First-principles data

Task: estimate the r2SCAN meta-GGA result for triclinic Ca₂Fe₂VO₈ (space group P1, #1).
Answer: net moment 0.0 μB per atom

Task: estimate the r2SCAN meta-GGA result for cubic Hf₆Ir₈Be₈Si₇ (space group Fm3̄m, #225).
Answer: volume 13 Å³ per atom

Q: What does r²SCAN linear response give for triclinic NiMn₂FeO₆ (space group P1, #1) (transition: Curie)?
A: The Curie-Weiss temperature by linear response is -593 K and the magnon bandwidth by linear response is 138 meV.

Task: estimate the r2SCAN meta-GGA result for GdCdGa (space group P-62m).
Answer: energy of formation -0.6 eV per atom

Task: estimate the GGA-PBE result for orthorhombic YO(OH) (space group Pca2₁, #29).
Answer: energy of formation -2.6 eV per atom

Q: What does r2SCAN meta-GGA give for orthorhombic U₂Co₅B₄ (space group Fmmm, #69)?
A: The energy of formation is -0.3 eV per atom.

Q: What does GGA-PBEsol give for LiMnVO5 (space group P-1)?
A: The net moment is 0.0 μB per atom.

Task: estimate the r2SCAN meta-GGA result for orthorhombic V₃SbH (space group Ama2, #40).
Answer: calculated band gap 0.0 eV

In experiments on HgGa2Se4 (defect chalcopyrite, I-4), the band gap is 1.95 eV (298 K).
Q: What does HSE06 with spin-orbit coupling give for HgGa2Se4 (space group I-42m)?
A: The band gap with spin-orbit coupling in HSE06 is 1.59 eV, the spin splitting at the valence edge in HSE06 is 0.000 meV, the Rashba coefficient of the valence edge in HSE06 is 0.06 eV Å, the spin splitting at the conduction edge in HSE06 is 0.000 meV, the Rashba coefficient of the conduction edge in HSE06 is 0.13 eV Å and the share of the conduction edge's spins on one axis in HSE06 is 50 %.

Task: estimate the r2SCAN meta-GGA result for tetragonal YAg₂Ge₂ (space group I4/mmm, #139).
Answer: net moment 0.0 μB per atom

Task: estimate the HSE06 hybrid DFT result for antifluorite Mg₂Pb.
Answer: calculated band gap 0.2 eV

As measured, LiF (Fm-3m) has a formation enthalpy of -616.9 kJ/mol (298 K, NIST-JANAF thermochemical tables).
Q: What does r2SCAN meta-GGA give for tetragonal LiF (space group P4₂/mnm, #136)?
A: The energy of formation is -3.1 eV per atom.

Task: estimate the GGA-PBE result for rhombohedral SrCeN₂ (space group R3̄m, #166).
Answer: density 6.12 g/cm³, energy above competing phases -163 meV/atom and cohesive energy 5.30 eV/atom

Task: estimate the GGA-PBE result for orthorhombic NaGaSe₂ (space group Pna2₁, #33).
Answer: volume 28 Å³ per atom

Task: estimate the HSEsol result for Li4BaTe3 (space group P4/mmm).
Answer: volume 26 Å³ per atom

Q: What does r2SCAN meta-GGA give for Cs2K3Cd5P5 (space group Amm2)?
A: The net moment is 0.0 μB per atom.